TiNi₂ (Fd-3m, No. 227) | EAM (force field) | frequency of the lowest Γ-point optical mode (negative values denote imaginary frequencies) 84.50 cm^-1
Au₃SeF₂ (Immm, No. 71) | SevenNet-0 (machine-learned potential) | frequency of the lowest Γ-point optical mode (negative values denote imaginary frequencies) -142.4 cm^-1
VPd (P4/mmm) | DFT-PBEsol | frequency of the lowest Γ-point optical mode (negative values denote imaginary frequencies) 169.6 cm^-1
Rh₃CuIn₄ (P4/mmm, No. 123) | MACE-MPA-0 (machine-learned potential) | frequency of the lowest Γ-point optical mode (negative values denote imaginary frequencies) 53.89 cm^-1
Na3MnH6 (R-3), -3.6% biaxial strain in the (11-20) plane, other dimensions held | HSEsol | frequency of the lowest Γ-point optical mode (negative values denote imaginary frequencies) 66.43 cm^-1
BeMg₃Te₃S (Cm, No. 8) | DFT-PBEsol | frequency of the lowest Γ-point optical mode (negative values denote imaginary frequencies) 63.34 cm^-1 | direction-averaged optical dielectric constant 5.930 | static refractive index n(0) averaged over directions 2.435
VIr₂Zn (P4/mmm, No. 123), (001) in-plane biaxial strain of +2%, no out-of-plane cell relaxation | hybrid DFT (HSE06) | frequency of the lowest Γ-point optical mode (negative values denote imaginary frequencies) 61.66 cm^-1
TiTaNb₆ (Amm2, No. 38) | hybrid DFT (HSE06) | frequency of the lowest Γ-point optical mode (negative values denote imaginary frequencies) 80.49 cm^-1
BeHg₃Te₄ (P-4m2, No. 115) | PET-MAD-S 1.6 (machine-learned potential) | frequency of the lowest Γ-point optical mode (negative values denote imaginary frequencies) 18.16 cm^-1
ZnTeO₄ (P2/c, No. 13) | hybrid DFT (HSE06) | frequency of the lowest Γ-point optical mode (negative values denote imaginary frequencies) 103.2 cm^-1
TaIrPdNi (I-4m2, No. 119) | hybrid DFT (HSE06) | frequency of the lowest Γ-point optical mode (negative values denote imaginary frequencies) 118.1 cm^-1
L21 Rh₂CuSn | PET-OMat-S (machine-learned potential) | frequency of the lowest Γ-point optical mode (negative values denote imaginary frequencies) 157.5 cm^-1
Ba₂CrSbO₆ (Fm-3m, No. 225), (111) in-plane biaxial strain of +1.5%, no out-of-plane cell relaxation | PET-OMat-S (machine-learned potential) | frequency of the lowest Γ-point optical mode (negative values denote imaginary frequencies) 110.3 cm^-1
CoPdAgIn (Pmmm, No. 47), cell parameters taken from PtPdAgIn | hybrid DFT (HSE06) | frequency of the lowest Γ-point optical mode (negative values denote imaginary frequencies) 73.07 cm^-1
SrHN (I4mm, No. 107) | r2SCAN+D3(BJ) | frequency of the lowest Γ-point optical mode (negative values denote imaginary frequencies) 226.4 cm^-1 | direction-averaged optical dielectric constant 4.152 | static refractive index n(0) averaged over directions 2.038 | birefringence (n_e − n_o) -0.066
ordered Sr₀.₅Ca₀.₅PdSi (P4mm, No. 99) | DFT-PBEsol | frequency of the lowest Γ-point optical mode (negative values denote imaginary frequencies) 93.47 cm^-1 | phonon resistivity ρ_ph perpendicular to c at T = 300 K 29.19 μΩ cm | ρ_ph(300 K) along c 75.66 μΩ cm | electron-phonon coupling strength λ 0.553 | electron mean free path at 300 K 4.597 nm
PdO₂ (P-3m1, No. 164) | LDA+U | frequency of the lowest Γ-point optical mode (negative values denote imaginary frequencies) 514.8 cm^-1
Cd₂Sn₂As₂BiSb (C2, No. 5), uniaxially strained by -1.2% along [100] | DFT-PBEsol | frequency of the lowest Γ-point optical mode (negative values denote imaginary frequencies) 28.83 cm^-1
trirutile MgTa₂O₆ | DFT (r2SCAN) | frequency of the lowest Γ-point optical mode (negative values denote imaginary frequencies) 25.22 cm^-1 | direction-averaged optical dielectric constant 4.684 | static refractive index n(0) averaged over directions 2.164 | birefringence (n_e − n_o) 0.098; vs experiment: refractive index 2.18 (along c, direct focusing in a polarizing microscope)
CdCoCu₄O₆ (Pmm2, No. 25) | SevenNet-l3i5 (machine-learned potential) (remark: not the ground state) | frequency of the lowest Γ-point optical mode (negative values denote imaginary frequencies) 65.87 cm^-1
CTe₂ (Pa-3, No. 205), at a pressure of 3 GPa | PET-OMat-S+D3(BJ) (machine-learned potential) | frequency of the lowest Γ-point optical mode (negative values denote imaginary frequencies) 15.26 cm^-1
AuPO₄ (C2/c, No. 15) | DFT (r2SCAN) | frequency of the lowest Γ-point optical mode (negative values denote imaginary frequencies) 97.72 cm^-1 | direction-averaged lattice contribution to the thermal conductivity at 300 K 12.53 W m-1 K-1 | mean κ_lat of the monoisotopic crystal at T = 300 K 12.54 W m-1 K-1
BaPt₂Ni (R-3m, No. 166) | MACE-MPA-0 (machine-learned potential) | frequency of the lowest Γ-point optical mode (negative values denote imaginary frequencies) 37.63 cm^-1
PdNb₂S₄Se₂ (C2/m, No. 12), uniaxially strained by -1% along [010] | rVV10 | frequency of the lowest Γ-point optical mode (negative values denote imaginary frequencies) 73.42 cm^-1